Simulation summary

Calculations on trigonal CaSr2Bi2 [P-3m1] with PET-OMAD-S (machine-learned potential) yield a compression modulus of 29 GPa. Experiment gives MgCO3 (R-3c) a bulk modulus of 107 GPa (calcite structure, powder, 300 K, high-pressure energy-dispersive XRD). With PET-OMAD-S (machine-learned potential), we obtain for magnesite (MgCO3) a compression modulus of 110 GPa. Calculations on WTaCSi [Pmm2] with PET-OMat-S (machine-learned potential) yield a compression modulus of 224 GPa. In experiments on NbAs (tetragonal, I41md), the bulk modulus is 180 GPa (high-pressure XRD). Calculations on tetragonal NbAs [I41md] (P = 5 GPa) with PET-OMAD-S (machine-learned potential) yield a compression modulus of 178 GPa.